DFT results

DFT-LDA run on GeSSe, sheet, +2.4% uniaxial strain in its plane, at right angles to a shortest lattice vector, other dimensions held (remark: doubtful) finished: work function = 5.7 eV
DFT (PBEsol) run on AuPdIn (P63/mmc), on the lattice of AuCuIn finished: density of states within about 0.2 eV of the Fermi level = 0.314 states/eV per atom
DFT (PBE) run on TiO2 (Pca21), using the ZrO2 cell parameters finished: static permittivity = 65; vs experiment: unstrained TiO2 (rutile, P42/mnm): static permittivity 173 (single crystal, along the principal crystal axis)
LDA (VWN) run on RhPt (R-3m) finished: density of states within about 0.2 eV of the Fermi level = 1.677 states/eV per atom, mean Fermi velocity = 4.368 10⁵ m/s
DFT (PBEsol) run on Mn2Rh3Au3 (P-4m2) finished: net moment = 1.0 μB/atom
DFT (PBE) run on CrMnAl24 (C2/m) finished: volume = 16 Å³/atom
DFT-LDA run on CsKRuF6 (F-43m) finished: density = 4.363 g/cm³, mean distance to the nearest neighbour = 2.147 Å, lattice constant a = 8.384 Å, mean distance from the Ru site to its 6 nearest neighbours = 1.912 Å
r2SCAN meta-GGA run on Cu2Mn2AsPb (P4mm) finished: density of states within about 0.2 eV of the Fermi level = 0.295 states/eV per atom, spin polarisation near the Fermi level = -9.78 %, largest spin moment on one atom = 4.080 μB
MACE-MPA-0 (machine-learned potential) run on CrHfCN (Cm) finished: elastic Debye temperature = 519.8 K
DFT (PBE) run on GdPtHgCd (F-43m) finished: bulk modulus = 83 GPa
DFT (PBEsol) run on TaTiC (P-3m1) finished: volume = 13 Å³/atom
PBEsol+U run on CsCl-type LaAg (Pm-3m) finished: volume = 26 Å³/atom; vs experiment: volume 26.58 Å³/atom (diffraction)
rigid-ion Morse (force field) run on alpha-PbO2-type SnO2, uniaxial strain ε = -0.75% along [100] finished: energy relative to the unstrained cell = 0.380 meV/atom, uniaxial stress, positive in tension = -1.365 GPa
CHGNet 0.3.0 (machine-learned potential) run on PtNi3Si4 (Pm), uniaxial strain ε = +1.5% along [010] finished: volume = 13 Å³/atom
r2SCAN meta-GGA run on tetragonal BaCu2S2 finished: lattice constant a = 3.888 Å, lattice constant c = 12.64 Å, density = 5.709 g/cm³, mean distance to the nearest neighbour = 2.566 Å; vs experiment: a = 3.91 Å
DFT (PBE) run on GeHf2O6 (C222) (remark: doubtful) finished: hole mass (harmonic mean over directions) = 2.877 m_e
r2SCAN meta-GGA run on CdI2, sheet, in-plane strain: +1%, biaxial finished: hole mass (harmonic mean over directions) = 0.665 m_e, energy relative to the unstrained cell = 0.892 meV/atom, mean in-plane stress, positive in tension = 0.363 N/m
DFT (PBE) run on Pd2Si (Pnma) (remark: without LO-TO splitting) finished: top optical phonon = 406 cm-1
r2SCAN meta-GGA run on PbZrO3 (Pbam) finished: calculated smallest direct gap = 3.240 eV
DFT (PBEsol) run on CdBi2Te4, sheet finished: ionization energy = 5.2 eV
DFT (PBE) run on GaY3N4 (P-43m) finished: calculated band gap = 0.4 eV
MACE-MPA-0 (machine-learned potential) run on La2CrNiO6 (Fm-3m) finished: longitudinal speed of sound in a polycrystal = 6.524 km/s, transverse speed of sound in a polycrystal = 3.285 km/s, elastic Debye temperature = 480.6 K
rSCAN run on CoNi3Al4 (P4/mmm) finished: volume = 12 Å³/atom
r2SCAN meta-GGA run on PdNi3Ge4 (Pm), under 5 GPa pressure finished: density of states at the Fermi level = 0.242 states/eV per atom